Calculated properties

In experiments on NiFe (P4/mmm), the volume is 11.49 Å³/atom (diffraction). According to PBEsol, NiFe [R-3m] has a volume per atom of 11 Å³ per atom.
At the PBE level, LiVO2 [I41/amd] (under uniaxial strain of +1.2% in the [110] direction) shows an average DOS within approximately ±0.4 eV of the Fermi level of 0.517 states/eV per atom, a largest local spin magnetic moment μ_spin of 1.522 μB, an E_strained − E_unstrained of 0.695 meV atom⁻¹ and a σ (uniaxial, tension positive) of 2.070 GPa.
At the PBEsol level, GaAlN2 [P3m1] (P3m1-ordered, unlike-pair fraction 33%) shows a volume per atom of 11 Å³ per atom.
At the PBE level, a nanosheet of AlN (aluminum nitride) (strained -0.8% along both in-plane axes) (remark: without LO-TO splitting) shows an ω_max(Γ) of 889 cm^-1.
According to MACE-MPA-0+D3(BJ) (machine-learned potential), CdZnO2 [P3m1] (-1% biaxial strain parallel to (0001)) has a lowest q = 0 optical phonon frequency ν_opt (minus sign if imaginary) of 59.41 cm^-1.
Experiment gives BaTiO3 (P4mm) an electron mass of 6.5 m_e (n-type). At the PBE level, tetragonal BaTiO3 [P4mm] (-1.5% uniaxial strain along [001]) shows an electron effective mass m* of 0.64 mₑ.
At the PBEsol level, RuCuAl [F-43m] (remark: without LO-TO splitting) shows an ω_max(Γ) of 290 cm^-1.
According to PBEsol, Ca3VO4 [Pm-3m] has a formation energy per atom of -2.6 eV/atom.
At the PBEsol level, WNbAl6 [C2/m] (at 8 GPa) shows an average DOS within approximately ±0.2 eV of the Fermi level of 0.400 states/eV per atom.
According to LDA, BaHfN2 [R3m] (-2.4% biaxial strain parallel to (0001)) has a volume per atom of 18 Å³ per atom.
According to BLYP, Sr2ZrSnO6 [I4/m] has a formation energy per atom of -2.9 eV/atom.
At the PBE level, TiRh2Al [P4/mmm] (remark: without LO-TO splitting) shows an ω_max(Γ) of 301 cm^-1.
According to AM05, AlB2-type zirconium diboride [P6/mmm] (-3.6% biaxial strain parallel to (0001), zero out-of-plane strain) has an average DOS within approximately ±0.2 eV of the Fermi level of 0.091 states/eV per atom, an E_strained − E_unstrained of 56.57 meV atom⁻¹ and a mean in-plane stress σ_∥ (positive = tensile) of -27.08 GPa.
At the PBEsol level, Pb2SbNbO6 [Pmm2] shows a volume per atom of 16 Å³ per atom.
At the r²SCAN level, Si3GeSn2 [Imm2] (under uniaxial strain of +1.6% in the [001] direction) shows a volume per atom of 25 Å³ per atom.
In experiments on unstrained Li8PbO6 (R-3), a = 5.543, c = 15.63 Å (diffraction). At the PBEsol level, Li8PbO6 (octalithium plumbate) [R-3] (under uniaxial strain of -1.6% in the [0001] direction) shows a unit-cell parameter a of 5.556 angstrom, a c-axis length of 15.39 angstrom, a theoretical density of 4.342 g/cc, an average nearest-neighbour interatomic distance of 1.928 angstrom, a minimum first-shell distance around O of 1.874 angstrom and a longest O bond length in the first coordination shell of 2.193 angstrom.
At the GW (G0W0@PBEsol) level, NaCl-type lithium hydride (under uniaxial strain of +1% in the [111] direction) shows a theoretical energy gap of 4.7 eV.
At the PBE+U level, Ni3GeO5 [P4/nmm] shows a largest local spin magnetic moment μ_spin of 1.790 μB.
At the r²SCAN level, cubic BaSnO3 [Pm-3m] (+1% uniaxial strain along [001], other dimensions held) (remark: doubtful) shows a direction-averaged hole mass m_h (harmonic mean) of 1.040 mₑ.
According to PBE+U, Cr2Mn5SbO12 [C2/m] has a unit-cell parameter a of 10.67 angstrom, a b-axis length of 7.452 angstrom, a c-axis length of 7.380 angstrom and an interaxial angle β in the conventional cell of 133.2 degrees.
In experiments on InN (P63mc), the volume is 15.39 Å³/atom (diffraction). According to LAK, wurtzite indium nitride has a volume per atom of 16 Å³ per atom.
According to PBEsol, RuTaO4 [Cmmm] has a formation energy per atom of -2.0 eV/atom.
At the PBE level, InGaAl2N4 [P3m1] shows a unit-cell parameter a of 3.254 angstrom, a c-axis length of 10.64 angstrom, a theoretical density of 5.010 g/cc and an average nearest-neighbour interatomic distance of 1.946 angstrom.
Experimentally, W (Im-3m) has a volume of 15.85 Å³/atom (298 K, diffraction). According to PBE, body-centered cubic tungsten has a volume per atom of 16 Å³ per atom.